First-principles data

compound & space group & system & functional & remark & result & experiment \\
\hline
ordered Ge₀.₇₅Si₀.₂₅O₂ & Imm2 & - & rigid-ion Morse (force field) & - & relative energy E_rel (reference: Cmmm ordering) 0.357 meV per atom & - \\
RbNaCO3 & P3m1 & -1.5% uniaxial strain along [0001] & PET-OMAD-S (machine-learned potential) & - & V/N 16 Å³ per atom & - \\
Mg1 O6 Si2 Zn1 & R3 & - & MACE-MPA-0 (machine-learned potential) & - & V/N 9 Å³ per atom & - \\
Cr1 S4 V1 & Cmmm & in the CrMnS₄ lattice & PBE & - & N(E) within ~0.2 eV of EF 0.597 states/eV per atom; spin polarization near the Fermi level 82.90 %; highest spin magnetic moment among all atomic sites 2.346 μ_B & - \\
Ge1 N8 Si2 Sn3 & Pm & at p = 6 GPa & LDA & doubtful & harmonic mean of the directional hole effective masses 1.554 m0 & - \\
8H-ZnS & P63mc & +0.8% biaxial strain in the (0001) plane & r2SCAN & - & V/N 20 Å³ per atom & unstrained ZnS (8-layer polytype, P63mc): volume = 19.71 Å³/atom (diffraction) \\
SrEu3O4 & Pm-3m & - & r²SCAN+rVV10 & - & theoretical bandgap energy 0.0 eV & - \\
Al2 Ga1 In1 N4 & Pm & - & HSEsol & - & theoretical bandgap energy 2.9 eV & - \\
B7 In1 N8 & P6̄m2 & - & PBE+D3(BJ) & doubtful & ΔHf 0.1 eV/atom & - \\
I1 Mg1 Sc1 Se2 & I4̄m2 & at p = 6 GPa & r2SCAN & - & V/N 26 Å³ per atom & - \\
Cu1 Pt1 & P6₃/mmc & - & PBEsol & - & N(E) within ~0.2 eV of EF 0.420 states/eV per atom; mean carrier speed at the Fermi energy 7.242 10⁵ m/s & - \\
YScN2 & P4/mmm & +5.4% shear strain between [001] and [110] & MACE-MPA-0 (machine-learned potential) & - & E_strain 17.94 meV per atom; shearing stress 7.963 GPa & - \\